- Ti3AlN (Pm-3m), +1.5% biaxial strain in the (111) plane: SCAN+rVV10 calculated band gap 0.00 eV
- Mn3GeTe4 (I-42m): PET-OMat-S (machine-learned potential) (remark: not the ground state) compression modulus 26 GPa
- CsHgN3O6 (R3): DFT-HSE06 effective mass of electrons 0.43 m_0
- Ti$_3$S$_5$Se (R3): optB88-vdW (remark: doubtful: it includes the strain energy of another functional's geometry) formation enthalpy -1.57 eV atom⁻¹
- NbW$_2$Al (P4/mmm), ordered P4/mmm structure with 67% unlike-atom pairs: RPA@r2SCAN total energy with respect to the I4/mmm-ordered phase -59.81 meV/atom
- Ta2ReS4Se2 (P3m1): HSEsol magnetic moment per atom 0.16 μ_B/atom
- La2Rh4FeBi3 (P-4m2): AM05 (remark: not the ground state) magnetic moment per atom 0.30 μ_B/atom
- Sc$_5$AgSeS$_7$ (R3m): DFT-HSE06 unit-cell edge length a 7.651 angstrom, unit-cell parameter c 18.66 angstrom, ρ 3.350 g cm⁻³, ⟨d$_{NN}$⟩ 2.513 angstrom
- MgAlInS$_2$Te$_2$ (C2): DFT-r2SCAN ρ 3.947 g cm⁻³, ⟨d$_{NN}$⟩ 2.429 angstrom, unit-cell edge length a 8.371 angstrom, length of lattice vector b 11.01 angstrom, unit-cell parameter c 5.991 angstrom, β (conventional cell) 132.3 °
- BeSc2SiN4 (I-42m), on the lattice of BeAl2SiN4: MS1 effective mass of electrons 0.44 m_0
- BaLaTi$_2$O$_6$ (P4/mmm): SevenNet-l3i5 (machine-learned potential) volume per atom 12.8 Å³ per atom
- InGaPSb (P2221): DFT-HSE06 calculated E$_g$ (direct) 0.445 eV
- Cu$_7$Pd$_2$ (P$\bar{3}$1m): DFT-r2SCAN volume per atom 12.4 Å³ per atom
- Al4SiC4 (P63mc), -2% biaxial strain in the (0001) plane: PET-OMAD-S+D3(BJ) (machine-learned potential) volume per atom 10.6 Å³ per atom; vs measured: unstrained Al4SiC4 (P63mc): volume = 11.20 Å³/atom (298 K, diffraction)
- wurtzite InAs (P63mc): DFT-PBEsol volume per atom 28.2 Å³ per atom; vs measured: InAs (F-43m): volume = 27.79 Å³/atom (diffraction)
- SnHg$_3$Se$_4$ (I$\bar{4}$2m), uniaxially strained by +1% along [100]: DFT-r2SCAN volume per atom 31.7 Å³ per atom